With r²SCAN, we obtain for the (10-10) facet of RbNiBr3 (rubidium nickel tribromide) in P6_3/mmc, hexagonal (6.3 Å thick layer) (remark: not the ground state) a largest single-site spin moment (m_max) of 1.552 Bohr magnetons.

Calculations on a neutral vacancy on the I sublattice in PbFCl-type BaFI (24-atom supercell) with PBEsol yield a largest single-site spin moment (m_max) of 0.014 Bohr magnetons.

Calculations on the (1 1 0) facet of Ag2MnCr2S6 (silver manganese chromium sulfide) in C2/m, monoclinic (10.1 Å thick layer) with HSE06 yield a largest single-site spin moment (m_max) of 3.580 Bohr magnetons.

With HSE06, we obtain for Se substituting for Br (site 1 of 2) in Cs4AuBr3 in Cmmm (1 in 12) (remark: doubtful: two programs disagree under PBEsol) a largest single-site spin moment (m_max) of 0.870 Bohr magnetons.

With r²SCAN, we obtain for a Pt-on-Ag substitution (4-fold site) in Ag2S3Si in P2_1/c, monoclinic (12.5% Pt-doped) (remark: doubtful: this method may have relaxed the cell to another structure than the given one) a largest single-site spin moment (m_max) of 0.364 Bohr magnetons.

Experiment gives CuOPU (P4/nmm) an ordered moment of 2.42 μB (for U, 2 K, neutron powder diffraction). With HSE06, we obtain for CuOPU in P4/nmm, tetragonal a largest single-site spin moment (m_max) of 1.694 Bohr magnetons.

Calculations on the (100) surface of Cs2NiCl5 in I4mm (14.4 Å film) with HISS yield a largest single-site spin moment (m_max) of 1.076 Bohr magnetons.

With r²SCAN, we obtain for a N-on-O substitution (site 1 of 2) in Ba2SrO3 (barium strontium oxide) in Fddd, orthorhombic (site fraction 1/12) (remark: doubtful: differences from other cells or methods may come from unequal k-meshes, smearings or other settings) a largest single-site spin moment (m_max) of 0.836 Bohr magnetons.